Simulation summary

Q: What does PET-OMat-S (machine-learned potential) give for C1 Ge1 Si1 Sn1 in No. 156?
A: The cell volume per atom is 18 Å³/atom.

Task: estimate the PBE+U result for BaV2B2O7 in Cmcm.
Answer: lattice parameter a 12.44 angstrom, lattice parameter b 8.453 angstrom and unit cell dimension c 6.039 angstrom

Task: estimate the MACE-MPA-0 (machine-learned potential) result for Nb2Ru3Co3 in P-4m2.
Answer: heat of formation -0.1 eV atom⁻¹

Q: What does PBEsol give for alpha-MgSO4 (-1.5% (001) biaxial strain, out-of-plane dimension fixed) (remark: doubtful)?
A: The hole eff. mass (directional harmonic avg.) is 1.986 m0.

Task: estimate the PBE result for Al1 O3 Sc1 in No. 161 ([11-20] axis strained uniaxially by +1.2%).
Answer: hole eff. mass (directional harmonic avg.) 1.074 m0, energy difference ΔE with respect to the unstrained lattice 1.160 meV atom⁻¹ and uniaxial stress σ (positive in tension) 3.294 GPa

Task: estimate the PET-OMat-S (machine-learned potential) result for Ni in No. 225.
Answer: cell volume per atom 11 Å³/atom
In the lab, it shows a volume of 10.94 Å³/atom (293 K, diffraction).

Q: What does PET-OMat-S+D3(BJ) (machine-learned potential) give for cubic BaTiO3 in Pm-3m?
A: The frequency of the lowest Γ-point optical mode (negative values denote imaginary frequencies) is -219.2 1/cm.

Q: What does PBEsol give for CSi7 in Amm2 (at 1.5 GPa)?
A: The lattice parameter a is 3.610 angstrom, the lattice parameter b is 7.331 angstrom, the unit cell dimension c is 10.31 angstrom, the density is 2.539 g cm⁻³, the average nearest-neighbour interatomic distance is 2.129 angstrom and the mean C-site bond distance (CN = 4) is 2.036 angstrom.